First-principles data

1. hexagonal K6MnTe4 (P63mc), FM: DFT-PBEsol volume 38.4 Å³/atom; vs experiment: K6MnTe4 (P63mc): volume = 39.30 Å³/atom (diffraction)
2. RuO4 (P-43n), at 1 GPa: rev-vdW-DF2 volume 14.3 Å³/atom
3. cubic trinickel silicide (Ni3Si) (Pm-3m), biaxially strained by +2.4% in the (111) plane: PET-OMat-S (machine-learned potential) volume 11.1 Å³/atom
4. monoclinic Er2Cr3Sn5 (C2/c): DFT-PBE volume 22.2 Å³/atom